{"compound": "Cd2Mg6S5Te3", "space_group": "P3m1", "system": "-1% biaxial strain in the (0001) plane", "method": "B3LYP", "calculated band gap [eV]": 1.68}
{"compound": "thiophosphoryl fluoride (PSF3)", "space_group": "Pmn2_1", "method": "DFT (LDA)", "calculated smallest direct gap [eV]": 4.415}
{"compound": "sulfur trioxide (SO3)", "space_group": "P2_1/c", "system": "+1% biaxial strain in the (001) plane", "method": "DFT (LDA)", "calculated band gap [eV]": 5.46}
{"compound": "HfZrNbN3", "space_group": "P3m1", "method": "DFT-PBEsol", "calculated band gap [eV]": 0.00}
{"compound": "LaIrAs", "space_group": "I4_1md", "system": "-4.5% uniaxial strain along [100], other dimensions held", "method": "LAK", "remark": "doubtful: the average over energy may be far from the value at the Fermi level itself, and can even change the other way", "density of states within about 0.2 eV of the Fermi level [states/eV per atom]": 0.498}
{"compound": "lanthanum titanium trioxide (LaTiO3)", "space_group": "P3m1", "experimental value": "LaTiO3 (Pm-3m): volume 12.05 Å³/atom (diffraction)", "method": "DFT (r2SCAN)", "volume [Å³ per atom]": 13.2}
{"compound": "Sc2Rh4ZnGe", "space_group": "R-3m", "method": "hybrid DFT (HSE06)", "calculated band gap [eV]": 0.00}
{"compound": "AgGa4AlSe8", "space_group": "P-42m", "system": "on the lattice of AgIn4AlSe8", "method": "DFT-PBEsol", "bulk modulus [GPa]": 20}
{"compound": "La2Ru3CoZn4", "space_group": "P-4m2", "method": "DFT-PBEsol", "density of states within about 0.2 eV of the Fermi level [states/eV per atom]": 1.155, "largest spin moment on one atom [μB]": 0.674}
{"compound": "IrRh2Fe3Cu2", "space_group": "Fmmm", "method": "MACE-MPA-0 (machine-learned potential)", "remark": "without LO-TO splitting", "highest zone-center phonon [cm⁻¹]": 265}
{"compound": "Cs2ThBr6", "space_group": "Fm-3m", "method": "MACE-MPA-0 (machine-learned potential)", "longitudinal speed of sound in a polycrystal [km/s]": 1.804, "transverse speed of sound in a polycrystal [km/s]": 1.019, "elastic Debye temperature [K]": 96.01}
{"compound": "GaAlPSb", "space_group": "Pmc2_1", "method": "DFT-PBEsol", "remark": "doubtful: the gap is so narrow that the bands may be inverted", "electron effective mass [electron masses]": 0.12}
{"compound": "SrAsH", "space_group": "R3m", "system": "-0.75% biaxial strain in the (0001) plane", "method": "DFT-PBEsol", "hole mass (harmonic mean over directions) [m_e]": 0.229, "median energy of the optical transitions [eV]": 3.597, "energy relative to the unstrained cell [meV/atom]": 0.608, "mean in-plane stress, positive in tension [GPa]": -0.571}
{"compound": "Mg2SiTe4", "space_group": "I-42m", "method": "DFT (r2SCAN)", "electron effective mass [electron masses]": 0.64}
{"compound": "ordered NiAl0.5In0.5", "space_group": "Pmma", "system": "+1.2% shear strain between [010] and [100]", "method": "DFT (r2SCAN)", "mean distance to the nearest neighbour [Å]": 2.466, "shortest distance from Al to its first shell of neighbours [Å]": 2.397, "longest distance from Al to its first shell of neighbours [Å]": 2.945}
{"compound": "LaRuSbO6", "space_group": "P312", "method": "DFT-PBEsol", "formation energy [eV per atom]": -1.98}
{"compound": "Hg6ZnCd5Se4Te8", "space_group": "Fmm2", "system": "+2.4% shear strain between [100] and [010]", "method": "DFT-PBEsol", "energy relative to the unstrained cell [meV/atom]": 0.460, "shear stress [GPa]": 0.203}
{"compound": "Y3Ru2Al", "space_group": "P4/mmm", "system": "on the lattice of Y3Ru2In", "method": "hybrid DFT (HSE06)", "calculated band gap [eV]": 0.00}
{"compound": "GaAl2P3", "space_group": "Cc", "system": "+2% uniaxial strain along [100]", "method": "r²SCAN+D3(BJ)", "electron effective mass [electron masses]": 0.34}
{"compound": "Ru4Nb3C6", "space_group": "R-3m", "method": "PET-OMAD-S (machine-learned potential)", "shear modulus (Hill average) [GPa]": 34.20, "Young's modulus (Hill average) [GPa]": 98.43, "elastic constant C11 [GPa]": 401.6, "elastic constant C12 [GPa]": 197.8, "elastic constant C13 [GPa]": 220.3, "elastic constant C33 [GPa]": 341.5}
{"compound": "TiMn2Te6", "space_group": "C2/m", "system": "+4.5% shear strain between [010] and [001]", "method": "TM", "magnetic moment [μB per atom]": 0.57}
{"compound": "C40 chromium disilicide", "system": "-1.5% biaxial strain in the (0001) plane", "experimental value": "unstrained CrSi2 (P6422): a = 4.432, c = 6.365 Å (polycrystal, X-ray diffraction); unstrained CrSi2 (hexagonal, P6222): density 5 g/cm³ (theoretical density)", "method": "hybrid DFT (HSE06)", "lattice constant a [Å]": 4.282, "lattice constant c [Å]": 6.326, "density [g/cm³]": 5.365, "mean distance to the nearest neighbour [Å]": 2.443, "shortest distance from Cr to its first shell of neighbours [Å]": 2.445, "longest distance from Cr to its first shell of neighbours [Å]": 2.477}
{"compound": "Na4K2I5Cl", "space_group": "C2/m", "method": "hybrid DFT (HSE06)", "lattice constant a [Å]": 8.055, "lattice constant b [Å]": 14.04, "lattice constant c [Å]": 8.041, "density [g/cm³]": 3.256, "mean distance to the nearest neighbour [Å]": 3.169, "β of the conventional cell [°]": 109.6}
{"compound": "HfSi5N8", "space_group": "F-43m", "method": "AM05", "volume [Å³ per atom]": 9.2}